Simulation summary

Within DFT-HSE06, NiZrO3 (R-3) (+1% biaxial strain in the (10-10) plane) is found to have a softest optical mode frequency at q = 0 (negative if unstable) of 164.2 1/cm. BaMg2Cu (R3m) (on the lattice of BaMg2Au) was studied in DFT-r2SCAN, where its DOS near EF (about ±0.2 eV) equals 0.657 states/eV per atom, its avg. Fermi velocity vF equals 4.963 10⁵ m/s, its intraband plasma frequency ωp (isotropic average) equals 4.402 eV, its bare in-plane plasma frequency ωp,ab equals 4.922 eV, its c-axis unscreened plasma energy equals 3.110 eV and its direction-averaged ρλ equals 15.88 10⁻¹⁶ Ω m². Within DFT-r2SCAN, Cs2Rb2CdP2 (R-3m, no. 166) (remark: without LO-TO splitting) is found to have a highest Γ-point phonon frequency of 340 1/cm. SrPbO2 (Pmc21, no. 26) was studied in rVV10, where its directionally averaged hole effective mass (harmonic mean) equals 0.305 m_e and its ω_max(Γ) of the simulation cell equals 289.9 1/cm. Cs2TiBr5I (I4mm, no. 107) was studied in DFT-HSE06, where its calculated minimum vertical band gap equals 2.399 eV and its directionally averaged hole effective mass (harmonic mean) equals 1.001 m_e. phosphorus (R-3m, no. 166) (P = 4 GPa) was studied in PBEsol+D3(BJ) (remark: without LO-TO splitting), where its highest Γ-point phonon frequency equals 537 1/cm. In experiments on P (orthorhombic A17 black phosphorus, Cmce) at ambient pressure, the highest zone-centre phonon is 467 cm⁻¹ (Raman). Within HSE12s, Rb2AgRhH6 (P-3m1, no. 164) ((0001) biaxial strain, ε = -3%) is found to have a calculated minimum vertical band gap of 3.473 eV. Ta2NbTi3C3 (P3m1) was studied in DFT (LDA), where its ΔHf equals -0.6 eV/atom. Within PET-OMat-S (machine-learned potential), ordered Sn0.625Si0.375 (P-43m, no. 215) is found to have a bulk elastic modulus of 46 GPa. Within SCAN, Sc2Se3 (P21/m) (remark: doubtful) is found to have an electron effective mass m* of 0.80 m_e. MgAgGaSe3 (Cm) was studied in PET-MAD-S 1.6 (machine-learned potential), where its ΔHf equals -0.8 eV/atom. Within PET-OMat-S+D3(BJ) (machine-learned potential), cubic gallium antimonide ((110) biaxial strain, ε = -3%) is found to have an E_strained − E_unstrained of 17.14 meV/atom and a direction-averaged in-plane stress σip (positive for tension) of -3.180 GPa.